* L12-ordered CoPt<sub>3</sub>, biaxially strained by -1% in the (110) plane: PET-OMat-S (machine-learned potential) mean atomic volume 14.5 Å³ per atom; vs measured: unstrained CoPt3 (Pm-3m): volume 14.06 Å³/atom (diffraction)
* Ni<sub>8</sub>AuAgSn<sub>2</sub> (#156): PBEsol mean atomic volume 12.9 Å³ per atom
* CdHg<sub>3</sub>Se<sub>3</sub>Te (#38): MACE-MPA-0+D3(BJ) (machine-learned potential) mean atomic volume 30.9 Å³ per atom
* Tl<sub>2</sub>ZnSnSe<sub>4</sub> (#121): PBEsol mean atomic volume 26.1 Å³ per atom
* URuB<sub>4</sub> (#65): SevenNet-l3i5 (machine-learned potential) mean atomic volume 10.1 Å³ per atom
* VGe<sub>2</sub> (#139): r2SCAN mean atomic volume 14.5 Å³ per atom
* In<sub>3</sub>Al<sub>2</sub>PSb<sub>4</sub> (#5), biaxially strained by -1.5% in the (001) plane: PBEsol mean atomic volume 29.4 Å³ per atom
* SnPb2STe2 (Imm2): PET-OMat-S (machine-learned potential) mean atomic volume 31.9 Å³ per atom
* Ba<sub>2</sub>SrHf<sub>3</sub>O<sub>9</sub> (#123), at 1.5 GPa: CHGNet 0.3.0 (machine-learned potential) mean atomic volume 14.5 Å³ per atom
* LiZnBN<sub>2</sub> (#119): LDA mean atomic volume 11.6 Å³ per atom
* AuNi<sub>4</sub> (#71): PBEsol mean atomic volume 11.8 Å³ per atom
* TiS<sub>2</sub> (#205): rev-vdW-DF2 mean atomic volume 17.8 Å³ per atom; vs measured: TiS2 (C2/m): volume 39.12 Å³/atom (diffraction)
* TlC<sub>4</sub>O<sub>2</sub>F<sub>2</sub> (#2): PBEsol mean atomic volume 13.7 Å³ per atom; vs measured: volume 13.59 Å³/atom (293 K, diffraction)
* Ca<sub>2</sub>Ir<sub>3</sub>As<sub>4</sub> (#99): MACE-MPA-0 (machine-learned potential) mean atomic volume 19.4 Å³ per atom
* MnRh<sub>2</sub>In (#123), biaxially strained by -1% in the (001) plane: SevenNet-0 (machine-learned potential) mean atomic volume 15.5 Å³ per atom
* SnSiO3 (R3m): BLYP+D3(BJ) (remark: doubtful) mean atomic volume 10.3 Å³ per atom
* Pb<sub>2</sub>AlTaO<sub>6</sub> (#123), P4/mmm atomic arrangement with 67% mixed pairs: r2SCAN mean atomic volume 12.2 Å³ per atom
* Cu2SrSe2 (P-3m1): MACE-MPA-0+D3(BJ) (machine-learned potential) mean atomic volume 20.5 Å³ per atom
* LaLuAl<sub>2</sub>O<sub>6</sub> (#123), at 3 GPa: vdW-DF2 mean atomic volume 10.9 Å³ per atom
* Ti<sub>2</sub>MoPd (#123): r2SCAN mean atomic volume 15.6 Å³ per atom
* C8H12Cl4N4O2V2 (P-1), at 2 GPa: r2SCAN+D3(BJ) mean atomic volume 11.3 Å³ per atom; vs measured: C8H12Cl4N4O2V2 (P-1) at ambient pressure: volume 13.76 Å³/atom (120 K, diffraction)
* C2H6Zn (P21/c), at 6 GPa: r2SCAN+D3(BJ) mean atomic volume 7.1 Å³ per atom
* Hf2Zr2Al3 (P6/mmm), -1% biaxial strain in the (0001) plane: r2SCAN mean atomic volume 19.1 Å³ per atom
* Ti<sub>4</sub>Mn<sub>3</sub>Fe (#123): MACE-MPA-0 (machine-learned potential) mean atomic volume 13.1 Å³ per atom
* TiNiCu<sub>2</sub> (#11), biaxially strained by -1% in the (001) plane: PBEsol mean atomic volume 12.1 Å³ per atom
* MgMoN2 (P63/mmc), +3% biaxial strain in the (0001) plane: PBEsol mean atomic volume 10.0 Å³ per atom; vs measured: unstrained MgMoN2 (P63/mmc): volume 9.68 Å³/atom (298 K, diffraction)
* SbTe (Fm-3m): r2SCAN mean atomic volume 31.2 Å³ per atom
* L12 FePd<sub>3</sub>, -0.8% [110] uniaxial strain: HSE06 mean atomic volume 14.5 Å³ per atom
* Zn<sub>2</sub>InSb<sub>2</sub> (#139): HSEsol+SOC mean atomic volume 24.3 Å³ per atom
* Ta<sub>3</sub>Cr<sub>2</sub> (#139): BEEF-vdW mean atomic volume 15.6 Å³ per atom
* C<sub>4</sub>H<sub>12</sub>F<sub>2</sub>CuN<sub>20</sub> (#104): r2SCAN+D3(BJ)-ATM mean atomic volume 9.0 Å³ per atom
* Ti2Cu2WRu3 (P4mm): r2SCAN mean atomic volume 13.9 Å³ per atom